Compound & Symmetry & System & Method & Remark & Result & expt. \\
\hline
In2Ga3AlSb6 & P3m1 & -0.5% biaxial strain in the (0001) plane & PET-MAD-S 1.6 (machine-learned potential) & - & E(ε) − E(0) 0.479 meV atom⁻¹; average in-plane stress (tensile positive) -0.511 GPa & - \\
Mo$_3$N$_5$W$_2$ & P$\bar{6}$m2, No. 187 & +1.6% (0001) biaxial strain & PET-MAD-S 1.6 (machine-learned potential) & - & V/N 10.3 Å³/atom & - \\
KO$_2$STa & P4/mmm, No. 123 & under an applied pressure of 5 GPa & GW (G₀W₀@PBE) & - & calculated smallest direct gap 1.998 eV & - \\
Ga3AlN4 & P3m1 & +3% biaxial strain in the (0001) plane & DFT (PBEsol) & - & lattice strain perpendicular to the (0001) planes -1.514 % & - \\
Mn3SeO6 & R3 & on the lattice of Mn3TeO6 & LAK & - & magnetic moment 0.70 μB/atom & - \\
STeTi & - & two-dimensional crystal, +3% uniaxial strain along the shortest lattice vector & DFT (r2SCAN) & doubtful & average DOS within approximately ±0.2 eV of the Fermi level 0.238 states/eV per atom & - \\
orthorhombic S$_2$Si & Ibam, No. 72 & - & PBE+D3(BJ) & - & formation enthalpy -0.74 eV per atom & formation enthalpy = -250 kJ/mol (298 K, thermochemical tables) \\
FeLa$_2$O$_6$Sc & R$\bar{3}$, No. 148 & +3% strain along [0001], no Poisson relaxation & PET-OMat-S (machine-learned potential) & - & E(ε) − E(0) 6.239 meV atom⁻¹; applied uniaxial stress (σ > 0 for tension) 3.951 GPa & - \\